First-principles data

Al1 H1 Rb1 Sb1 in P3m1 by HSE => unit cell dimension a 4.416 Å, c lattice constant 6.390 Å, calculated density 3.620 g/cm3, nearest-neighbor distance averaged over all atoms 2.191 Å, mean nearest-neighbour distance of Al 1.651 Å
BaO3 in Aea2, at 5 GPa by r²SCAN => unit cell dimension a 5.596 Å, b 7.231 Å, c lattice constant 6.109 Å, calculated density 4.979 g/cm3, nearest-neighbor distance averaged over all atoms 1.742 Å, min. Ba–1NN distance 2.652 Å
ScBr2I in C2/m by HSE06+D3 => unit cell dimension a 6.763 Å, b 12.26 Å, c lattice constant 6.960 Å, calculated density 3.963 g/cm3, nearest-neighbor distance averaged over all atoms 2.707 Å, lattice angle β of the conventional cell 105.6 °
NbAu2 intermetallic in P6/mmm, at p = 12 GPa by r²SCAN => unit cell dimension a 4.577 Å, c lattice constant 2.697 Å, calculated density 16.52 g/cm3, nearest-neighbor distance averaged over all atoms 2.661 Å, min. Nb–1NN distance 2.697 Å, longest center-to-vertex distance in the Nb coordination polyhedron 2.967 Å; vs measured: NbAu2 (P6/mmm) at ambient pressure: a = 4.61, c = 2.72 Å (diffraction)
gallium aluminum phosphide (Ga2AlP3) in I-4m2 by r²SCAN => unit cell dimension a 3.861 Å, c lattice constant 16.36 Å, calculated density 3.533 g/cm3, nearest-neighbor distance averaged over all atoms 2.362 Å, min. P–1NN distance 2.361 Å, longest center-to-vertex distance in the P coordination polyhedron 2.365 Å
ordered Mg0.2Cd0.8Se0.4Te0.6 in I-4m2 by r²SCAN => unit cell dimension a 4.515 Å, c lattice constant 31.36 Å, calculated density 5.272 g/cm3, nearest-neighbor distance averaged over all atoms 2.730 Å
sodium calcium arsenide (NaCaAs) in F-43m by r²SCAN => unit cell dimension a 6.918 Å, calculated density 2.769 g/cm3, nearest-neighbor distance averaged over all atoms 2.995 Å, average distance between As and its 8 nearest neighbours 2.995 Å
As1 S1 Sc1 in P4/nmm by r²SCAN => unit cell dimension a 3.675 Å, c lattice constant 8.077 Å, calculated density 4.626 g/cm3, nearest-neighbor distance averaged over all atoms 2.651 Å
ordered In0.25Ga0.25Al0.5N in I-4, +1.5% biaxial strain parallel to (001) by r²SCAN => unit cell dimension a 4.638 Å, c lattice constant 8.880 Å, calculated density 5.121 g/cm3, nearest-neighbor distance averaged over all atoms 1.939 Å, min. N–1NN distance 1.893 Å, longest center-to-vertex distance in the N coordination polyhedron 2.147 Å
ordered Zn0.2Cd0.8S0.2Se0.8 in Imm2 by HSE => unit cell dimension a 4.221 Å, b 4.240 Å, c lattice constant 30.18 Å, calculated density 5.307 g/cm3, nearest-neighbor distance averaged over all atoms 2.578 Å, min. Cd–1NN distance 2.563 Å
ordered Cd0.2Zn0.8Se0.8Te0.2 in R3m, at p = 2 GPa by r²SCAN => unit cell dimension a 4.066 Å, c lattice constant 50.65 Å, calculated density 5.615 g/cm3, nearest-neighbor distance averaged over all atoms 2.471 Å, min. Te–1NN distance 2.600 Å, longest center-to-vertex distance in the Te coordination polyhedron 2.718 Å
CsLiCu2Br4 in I222, -1% uniaxial strain along [100] by r²SCAN => unit cell dimension a 6.608 Å, b 8.512 Å, c lattice constant 9.168 Å, calculated density 3.777 g/cm3, nearest-neighbor distance averaged over all atoms 2.477 Å, min. Li–1NN distance 2.547 Å